DFT results

## Sr2TiMnO6 [P4/mmm, #123], +1.6% biaxial strain in (001), no Poisson relaxation
SCAN results
remark: not the ground state; doubtful
density of states within about 0.2 eV of the Fermi level: 0.028 states/eV per atom
spin polarisation near the Fermi level: -32.26 %

## PbHgSSe [P4/mmm, #123]
r2SCAN results
volume: 25.2 Å³ per atom

## TaVN2 [Pmm2, #25], -3% axial strain along [100] at fixed cross-section
PBEsol results
density of states within about 0.2 eV of the Fermi level: 0.117 states/eV per atom

## Ta3Mo5 [Pmmm], +3% biaxial strain in the (010) plane, other dimensions held
r2SCAN results
mean distance to the nearest neighbour: 2.791 Å
shortest distance from Ta to its first shell of neighbours: 2.790 Å
longest distance from Ta to its first shell of neighbours: 3.304 Å

## Ag2CuSn [Fm-3m]
PBE results
volume: 18.1 Å³ per atom

## rock-salt HfN [Fm-3m], -1.2% biaxial strain in the (001) plane
PBEsol results
density: 14.40 g/cm³
mean distance to the nearest neighbour: 2.218 Å
shortest distance from N to its first shell of neighbours: 2.218 Å
longest distance from N to its first shell of neighbours: 2.255 Å
strain normal to the (001) plane: 0.434 %
experiment: unstrained HfN (cubic, Fm-3m): density = 13.84 g/cm³ (theoretical)

## InS, sheet, +3% uniaxial strain along a shortest lattice vector
PBEsol results
remark: without LO-TO splitting
highest zone-center phonon: 284 cm⁻¹

## ceria (CeO2) [Fm-3m, #225], ε_[110] = -2%, uniaxial
HSE06 results
computed band gap: 3.46 eV
experiment: unstrained CeO2 (fluorite, Fm-3m): band gap = 3.2 eV (single crystal, UV-visible absorption)